Calculated properties

tetragonal Li2CoH2 (space group I4/mmm, no. 139), double counting: fixed, bands: r2scan, kelvin: 600
functional: r2SCAN+DMFT at 600 K with a fixed double counting, paramagnetic
DMFT spectral gap in the paramagnetic state: 0.0 eV
max. long-lived local moment mz (DMFT, PM phase): 0.67 μ_B
largest instantaneous local magnetic moment along one axis from DMFT: 1.40 μ_B

orthorhombic BrF3 (bromine trifluoride) (space group Cmc21, no. 36)
functional: HSE06 hybrid DFT
computed band gap Eg: 4.07 eV

trigonal Cr2WSe5 (space group P-3, no. 147)
functional: r2SCAN+rVV10
remark: the magnetic order is undecided
largest site-resolved magnetic moment: 3.24 μ_B
absolute value of the spin polarization at EF: 100 %

cubic Ti2FePd (space group Fm-3m, no. 225)
functional: r2SCAN meta-GGA
magnetic moment per atom: 0.03 μB/atom

orthorhombic ScMg2Si2 (space group Cmmm, no. 65)
functional: r2SCAN meta-GGA
magnetic moment per atom: 0.00 μB/atom

(11-20)-oriented hexagonal PaOs3B surface (space group P-6m2, no. 187)
functional: r2SCAN meta-GGA
work function φ: 4.36 eV

orthorhombic Co2V2O7 (cobalt pyrovanadate) (space group Fdd2, no. 43)
functional: r2SCAN+U
mean atomic volume: 12.7 A^3/atom
observed: Co2V2O7 (P21/c): volume = 11.71 Å³/atom (diffraction)

cubic Sc16MgIrGa6Al8 (space group Fm-3m, no. 225)
functional: DFT (PBEsol)
E_f: -0.54 eV/atom

monoclinic Sr3RuO5 (space group C2/c, no. 15)
functional: HSE06 hybrid DFT
mean atomic volume: 14.5 A^3/atom

cubic CaHf(BH4)6 (space group Fm-3, no. 202)
functional: r2SCANh
computed direct gap Eg^dir: 5.50 eV
mass per unit volume: 1.62 g/cc
decomposition energy ΔEd (compound minus competing phases): 9 meV atom⁻¹

rhombohedral Mg5VO6 (space group R-3m, no. 166)
functional: r2SCAN meta-GGA
E_f: -2.79 eV/atom

FeCuAsI (space group Cm)
functional: r2SCAN+rVV10
mean atomic volume: 22.6 A^3/atom

HfSnN2 (space group R3m)
functional: r2SCAN+rVV10
modulus of elasticity in shear: 37 GPa
Young's modulus (Y): 94 GPa

tetragonal ZrRuO4 (space group I41md, no. 109)
functional: HSE06 hybrid DFT
magnetic moment per atom: 0.00 μB/atom

monoclinic Cu12Fe17RuO40 (space group C2/m, no. 12)
functional: r2SCAN meta-GGA
bulk modulus K: 173 GPa

rock salt cesium fluoride (space group Fm-3m, no. 225)
functional: r2SCAN meta-GGA
mean atomic volume: 27.2 A^3/atom
observed: volume = 27.11 Å³/atom (diffraction)

(210)-oriented cubic MgMo3Co4Ge4 surface (space group P-43m, no. 215), spin-restricted
functional: r2SCAN+rVV10
E_surf: 2.76 J m-2

tetragonal MnPd4 (space group I4/m, no. 87)
functional: r2SCAN meta-GGA
largest site-resolved magnetic moment: 4.21 μ_B
saturation magnetisation μ_0M_s: 0.00 T
absolute value of the spin polarization at EF: 0.00 %
energy gain of the FM state over the most stable alternative spin configuration: -38 meV per magnetic atom

La2HfO4 (space group R3m)
functional: r2SCAN meta-GGA
computed band gap Eg: 0.16 eV

monoclinic Y2MgO4 (space group P21/m, no. 11)
functional: r2SCAN meta-GGA
mass per unit volume: 5.04 g/cc
decomposition energy ΔEd (compound minus competing phases): 152 meV atom⁻¹
cohesive energy of the solid: 6.51 eV/atom

cubic V4(BO4)(PO4) (space group F-43m, no. 216)
functional: r2SCAN+U
E_f: -2.30 eV/atom

AuIrO4 (space group P21/c)
functional: r2SCAN meta-GGA
E_f: -0.42 eV/atom

orthorhombic YSe2F (space group Imma, no. 74)
functional: r2SCAN+rVV10
mass per unit volume: 4.82 g/cc
decomposition energy ΔEd (compound minus competing phases): 278 meV atom⁻¹
cohesive energy of the solid: 4.82 eV/atom

Ba3HfO5 (space group C2/m)
functional: r2SCAN meta-GGA
mass per unit volume: 6.28 g/cc
decomposition energy ΔEd (compound minus competing phases): 176 meV atom⁻¹
cohesive energy of the solid: 6.06 eV/atom

trigonal Ba5Ta4O15 (space group P-3m1, no. 164)
functional: r2SCAN meta-GGA
E_f: -3.31 eV/atom

CaAgAs (space group Pnma)
functional: r2SCAN+rVV10
bulk modulus K: 69 GPa

(12-31)-oriented trigonal Ni12Al11Si surface (space group P3, no. 143), spin-restricted
functional: r2SCAN meta-GGA
E_surf: 2.09 J m-2

monoclinic Cu2SnPS4F (space group P21/c, no. 14)
functional: r2SCAN+rVV10
computed band gap Eg: 1.21 eV

Al2Sb (space group I4/mmm), no spin
functional: r2SCAN meta-GGA
E_f: 0.23 eV/atom

Ca2SnS4 (space group Pbam)
functional: r2SCAN+rVV10
mean linear thermal expansion coefficient at room temperature within the full quasi-harmonic approximation (r2SCAN): 13.7 ×10⁻⁶ K⁻¹
absolute ratio of negative- to positive-Grüneisen mode contributions to thermal expansion at room temperature, calculated with r²SCAN: 0.00 %

trigonal Sb4As2Te3 (space group P-3m1, no. 164)
functional: r2SCAN+rVV10
E_f: -0.05 eV/atom

Nb12VO12 (space group Im-3m)
functional: r2SCAN meta-GGA
modulus of elasticity in shear: 125 GPa
Young's modulus (Y): 319 GPa